{"compound": "Ru2ZrSi", "space_group": "Fm-3m", "method": "r2SCAN+rVV10", "net magnetic moment μ [μ_B/atom]": 0.00}
{"compound": "Fe1 P1 Zr1", "space_group": "Pnma", "method": "GGA-PBE", "formation energy per atom [eV per atom]": -1.09}
{"compound": "S4 Sn1 Ti5", "space_group": "P-6m2", "method": "GGA-PBE", "B0 [GPa]": 128}
{"compound": "InI3", "space_group": "P21/c", "method": "HSE06", "theoretical smallest direct band-gap energy Eg,dir [eV]": 3.06}
{"compound": "CH3NH3GeCl3", "space_group": "R3m", "method": "r²SCAN", "density [g cm⁻³]": 1.92, "signed distance to the hull of all other phases (positive above) [meV/atom]": 29, "E_coh per atom [eV per atom]": 3.43}
{"compound": "Ba1 Hg4 La1", "space_group": "P6/mmm", "method": "r²SCAN", "mean atomic volume [Å^3/atom]": 29.4}
{"compound": "B1 vanadium(IV) carbide", "method": "r2SCAN+rVV10", "mean atomic volume [Å^3/atom]": 8.9, "expt.": "volume 9.14 Å³/atom (diffraction)"}
{"compound": "La2 S1", "space_group": "P-3m1", "method": "GGA-PBE", "net magnetic moment μ [μ_B/atom]": 0.00}
{"compound": "ordered Zr0.5Ti0.5I2", "space_group": "Pmn21", "method": "HSE06", "theoretical smallest direct band-gap energy Eg,dir [eV]": 1.08}
{"compound": "Be1 Li1 N1", "space_group": "P4/nmm", "method": "r²SCAN", "formation energy per atom [eV per atom]": -0.97}
{"compound": "Mn2 P2 Sr1", "space_group": "P-3m1", "method": "r2SCAN+rVV10", "mean atomic volume [Å^3/atom]": 20.9}
{"compound": "Co1 F6 Mn2", "space_group": "P-31m", "system": "transition: Curie", "method": "r2SCAN+U fit to orders, Monte Carlo", "TC (energy-mapping method) [K]": 72}
{"compound": "As2 Cs2 Pt1", "space_group": "Cmme", "method": "r²SCAN", "density [g cm⁻³]": 5.51, "signed distance to the hull of all other phases (positive above) [meV/atom]": 28, "E_coh per atom [eV per atom]": 3.19}
{"compound": "Nb2 O6 Sr1 Ta2", "space_group": "P4/mmm", "method": "r²SCAN", "G-modulus [GPa]": 124, "Young modulus [GPa]": 314}
{"compound": "Ag1 Pt2 Sc1", "space_group": "Fm-3m", "method": "GGA-PBE", "net magnetic moment μ [μ_B/atom]": 0.00}
{"compound": "F6 In1 Sc1", "space_group": "Fm-3m", "method": "r2SCAN0", "mean atomic volume [Å^3/atom]": 16.8}